Simulation summary

KCs3BrICl2 [P4/mmm]
functional: LDA
volume: 42.1 Å³ per atom

MgZn3O4 [Amm2], -1.6% uniaxial strain along [010]
functional: r²SCAN
energy relative to the unstrained cell: 1.110 meV/atom
uniaxial stress, positive in tension: -1.875 GPa

Nb4BCO2 [No. 164]
functional: GGA-PBEsol
density: 7.754 g/cm³
mean distance to the nearest neighbour: 2.202 Å
lattice constant a: 3.137 Å
lattice constant c: 10.71 Å
mean distance from the O site to its 6 nearest neighbours: 2.359 Å

ordered BeSe0.75S0.25 [No. 215], -1% isotropic strain within the (111) plane
functional: LDA
remark: doubtful
lowest optical phonon at the zone centre (negative if imaginary): 140.1 cm⁻¹

chromium ditelluride (CrTe2) [No. 205]
functional: rSCAN
density of states within about 0.4 eV of the Fermi level: 0.582 states/eV per atom
largest spin moment on one atom: 3.140 μB

orthorhombic barium titanate, under uniaxial strain of +3% in the [010] direction
functional: GGA-PBE
longest distance from Ba to its first shell of neighbours: 3.155 Å
mean transverse strain: -0.155 %

CdCoO2 [No. 166], -3.6% isotropic strain within the (11-20) plane
functional: MACE-MPA-0 (machine-learned potential)
energy relative to the unstrained cell: 24.53 meV/atom
mean in-plane stress, positive in tension: -9.242 GPa

NaBiS2 [I41/amd], -2% biaxial strain in the (001) plane
functional: PET-MAD-S 1.6 (machine-learned potential)
energy relative to the unstrained cell: 9.746 meV/atom
mean in-plane stress, positive in tension: -3.491 GPa

TiAgAl2 [Fm-3m]
functional: GGA-PBE
density of states within about 0.2 eV of the Fermi level: 0.864 states/eV per atom
mean Fermi velocity: 2.884 10⁵ m/s
spin polarisation near the Fermi level: 32.31 %
shear modulus (Hill average): 19.52 GPa
Young's modulus (Hill average): 54.78 GPa
elastic constant C11: 101.4 GPa

manganese nickel nitride (Mn3NiN) [No. 115], -2.4% isotropic strain within the (001) plane
functional: GGA-PBEsol
volume: 10.1 Å³ per atom
experiment: unstrained Mn3NiN (Pm-3m): volume 11.74 Å³/atom (diffraction)

zinc-blende cadmium sulfide
functional: PET-OMat-S (machine-learned potential)
volume: 26.1 Å³ per atom
experiment: volume 24.81 Å³/atom (diffraction)

germanium tetrabromide (GeBr4) [No. 215], +4.5% isotropic strain within the (001) plane
functional: LDA
remark: doubtful
hole mass (harmonic mean over directions): 2.129 m_e